Experiment gives AsI3 (R-3) a formation enthalpy of -13.7 kcal/mol (298 K). We ran LAK on AsI₃ (R3̄, No. 148) and found that its energy of formation is -0.18 eV per atom. We ran rev-vdW-DF2 on Heusler Ru2MnSi (Fm-3m) and found that its energy of formation is -0.43 eV per atom. Experimentally, Gd2O3 (Ia-3) has a formation enthalpy of -1819.6 kJ/mol (298.15 K). We ran PBE+D3 on Gd₂O₃ (Ia3̄, No. 206) and found that its energy of formation is -3.53 eV per atom. In the lab, TiB (Pnma) shows a formation enthalpy of -38.3 kcal/mol (298 K, high-temperature equilibrium). When FeB-type TiB is calculated with HSEsol, the energy of formation is -0.96 eV per atom. In experiments on YbS (Fm-3m), the formation enthalpy is -97.9 kcal/mol (298 K). When rock-salt YbS (Fm-3m) is calculated with vdW-DF-cx, the energy of formation is -2.27 eV per atom. We ran rVV10 on MnIrSn (F-43m) and found that its energy of formation is -0.05 eV per atom. We ran HSEsol on BaCoF₄ (Cmc2₁, No. 36) and found that its energy of formation is -3.28 eV per atom. We ran BEEF-vdW on Ruddlesden-Popper Ba₃Zr₂S₇ (P4₂/mnm, No. 136) and found that its energy of formation is -1.97 eV per atom. Experimentally, Tl2S (R-3) has a formation enthalpy of -97.1 kJ/mol, or -0.335 eV/atom (298 K). We ran r²SCAN on carlinite (Tl₂S) and found that its energy of formation is -0.44 eV per atom. In experiments on Li3N (P6/mmm), the formation enthalpy is -164.6 kJ/mol (298 K). When Li₃N (P6/mmm, No. 191) is calculated with B3LYP, the energy of formation is -0.55 eV per atom. When L12 Fe₃Pt is calculated with r2SCANh, the energy of formation is -0.22 eV per atom. When HgCr2S4 (Fd-3m) is calculated with r²SCAN, the energy of formation is -0.85 eV per atom. When ZnS₂ (Pa3̄, No. 205) is calculated with rev-vdW-DF2, the energy of formation is -0.46 eV per atom. When LiV₃O₈ (P2₁/m, No. 11) is calculated with GGA-PBE, the energy of formation is -2.31 eV per atom. In the lab, CsNO3 (P31) shows a formation enthalpy of -118.11 kcal/mol (298 K). When trigonal CsNO₃ is calculated with vdW-DF2, the energy of formation is -1.05 eV per atom. Measurements on Co2FeSi (Fm-3m) find a formation enthalpy of -154 kJ/mol (powder, 298 K, high-temperature direct synthesis calorimetry). We ran GGA-PBEsol on Co2FeSi (Fm-3m) and found that its energy of formation is -0.39 eV per atom. We ran r²SCAN on tetragonal AgInS₂ and found that its energy of formation is -0.58 eV per atom. As measured, CuGaSe2 (I-42d) has a formation enthalpy of -316.6 kJ/mol. We ran r²SCAN on chalcopyrite CuGaSe2 (I-42d) and found that its energy of formation is -0.57 eV per atom. We ran PBE+U on Bi2Mo2O9 (P21/c) and found that its energy of formation is -1.85 eV per atom. We ran revPBE on Bi₂I₄O₁₃ (P2₁2₁2₁, No. 19) and found that its energy of formation is -0.42 eV per atom. We ran HSE06 on CeCoIn₅ (P4/mmm, No. 123) and found that its energy of formation is -0.33 eV per atom. Experiment gives RuSe2 (Pa-3) a formation enthalpy of -161.5 kJ/mol (pyrite type, 298 K). When RuSe₂ (Pa3̄, No. 205) is calculated with HSE06+D3, the energy of formation is -0.75 eV per atom. We ran r2SCAN+D3 on chalcopyrite CuAlSe₂ and found that its energy of formation is -0.73 eV per atom. When TaPt3 (P21/m) is calculated with BEEF-vdW, the energy of formation is -0.68 eV per atom. When ZrSiS (P4/nmm, No. 129) is calculated with vdW-DF3-opt2, the energy of formation is -1.33 eV per atom. We ran PBE+D3 on Y₂Fe₁₄B (P4₂/mnm, No. 136) and found that its energy of formation is -0.10 eV per atom. We ran optB86b-vdW on LiLuF4 (I41/a) and found that its energy of formation is -3.85 eV per atom. When cubic perovskite CsCaCl3 (Pm-3m) is calculated with SCAN, the energy of formation is -2.64 eV per atom. When Y₃Ga₅O₁₂ (Ia3̄d, No. 230) is calculated with revPBE, the energy of formation is -2.37 eV per atom. When LiCrGe₂O₆ (P2₁/c, No. 14) is calculated with r2SCAN+D4, the energy of formation is -2.10 eV per atom. Experiment gives PrPt (Cmcm) a formation enthalpy of -206.9 kJ/mol (298 K, high temperature calorimetry). When PrPt (Pnma, No. 62) is calculated with PBE+D3, the energy of formation is -1.04 eV per atom. We ran r²SCAN on L12 Pd₃Sn (Pm3̄m, No. 221) and found that its energy of formation is -0.50 eV per atom.